Computed values

| compound | space group | system | theory | remark | result | experimental value |
|---|---|---|---|---|---|---|
| chalcopyrite-type LiPN₂ | - | - | HSE06 | - | bulk modulus K at the HSE06 level 148 GPa; elastic shear modulus μ at the HSE06 level 109 GPa; HSE06 Young's modulus 262 GPa | - |
| Sc4SeS3 | Cmmm | (201) surface | r2SCAN | - | vacuum work function 2.73 eV | - |
| Ba₂NBr | #166 | - | r2SCAN | - | bulk modulus K 42 GPa | - |
| BaB₂Se₆ | #64 | - | r2SCAN | - | ΔEf -0.70 eV/atom | - |
| ErPSe₄ | #2 | - | r2SCAN | 4f moments left out | magnetic moment 0.00 μ_B/atom | - |
| CuAlTeS | #9 | - | r2SCAN | - | bulk modulus K 69 GPa | - |
| Th3P4-type Nd₃Te₄ | - | - | r2SCAN | - | mean atomic volume 31.2 Å³/atom | volume 29.95 Å³/atom (diffraction) |
| CaSnF₆ (calcium tin fluoride) | #148 | - | r2SCAN+rVV10 | - | elastic shear modulus 16 GPa; Young modulus 37 GPa | - |
| Zr₃NbC₄ (zirconium niobium carbide) | #221 | - | r2SCAN | - | bulk modulus K 250 GPa | - |
| FeTh2N3 | Immm | - | r2SCAN | - | mass density 10.58 g/cm³; decomposition energy (negative if stable) 18 meV atom⁻¹; cohesive energy of the solid 6.59 eV/atom; Fermi-level density of states 0.20 per eV per atom | - |
| intermetallic Tm₂In₃ | #83 | compare: mixture | BEEF-vdW | - | BEEF-vdW formation energy -0.367 eV/atom; Bayesian error estimate for the energy of formation (BEEF-vdW) 0.084 eV/atom; ensemble error estimate for the energy with respect to the mixture of competing phases 14 meV atom⁻¹; fraction of ensemble samples in which its formation from the competing phases is energetically favourable 30 % | - |
| Sn₂Te₃ (tin telluride) | #166 | - | rev-vdW-DF2 | - | magnetic moment 0.00 μ_B/atom | - |
| Li2Mn3F8 | R-3m | - | r2SCAN+U | - | bulk modulus K 54 GPa | - |
| GeAs₄Te₇ | #164 | - | rev-vdW-DF2 | - | mass density 6.31 g/cm³; decomposition energy (negative if stable) 1 meV atom⁻¹ | - |
| kalistrontite (K₂Sr(SO₄)₂) | - | - | r2SCAN | - | magnetic moment 0.00 μ_B/atom | - |
| rock-salt AgF | Fm-3m | - | HSE06 | - | theoretical band-gap energy 1.36 eV | band gap 2.8 eV |
| BaAl₄O₇ (barium aluminum oxide) | #15 | - | r2SCAN | - | ΔEf -3.31 eV/atom | - |
| Bi₁₄O₁₆(SO₂)(SO₄)₄ | #5 | - | r2SCAN+rVV10 | - | ΔEf -1.45 eV/atom | - |
| Cs2LiBr3 | Cmcm | - | the RPA on the volume (on r2SCAN's orbitals) | - | RPA equilibrium volume 35.03 Å³/atom | - |
| Ba₃Si₆O₁₂N₂ | #147 | - | r2SCAN | - | magnetic moment 0.00 μ_B/atom | - |
| K2SiAs2 | Ibam | - | r2SCAN | - | mass density 2.87 g/cm³; decomposition energy (negative if stable) -90 meV atom⁻¹; cohesive energy of the solid 3.01 eV/atom | - |
| KYC₈O₈ | #124 | - | r2SCAN | - | mean atomic volume 12.3 Å³/atom | volume 12.43 Å³/atom (diffraction) |
| intermetallic La₃Pd₄Zn₄ | #71 | - | r2SCAN | - | ΔEf -0.72 eV/atom | - |
| AsTeBr | #12 | - | r2SCAN+rVV10 | - | ΔEf -0.23 eV/atom | - |
| Bi₂MoO₆ (bismuth molybdenum oxide) | #64 | - | r2SCAN | - | magnetic moment 0.00 μ_B/atom | - |
| CaMnGe | P4/nmm | (001) surface | r2SCAN | - | ionization potential (IP) 2.24 eV | - |
| GaN (gallium nitride) | - | light: 405, lifetime: 1, gap: G0W0, bands: semilocal | AMSET (on r2SCAN's bands) | - | electron mobility (μe) of the cell's absorber 1656.9 cm²/(V s); hole mobility (μh) of the cell's absorber 81.7 cm²/(V s) | - |
| K₂Se₃ (potassium selenide) | #36 | - | r2SCAN | - | elastic shear modulus 10 GPa; Young modulus 26 GPa | - |
| CaCo₂GeN | #63 | - | r2SCAN | - | mean atomic volume 13.5 Å³/atom | - |
| Co₂₁In₂B₆ (cobalt indium boride) | #225 | (100) surface plane | r2SCAN | - | vacuum work function 4.44 eV | - |
| ScNiH₃ (scandium nickel hydride) | #63 | - | r2SCAN | - | ΔEf -0.52 eV/atom | - |
| Na₂MgSiO₄ | #7 | - | r2SCAN | - | bulk modulus K 80 GPa | - |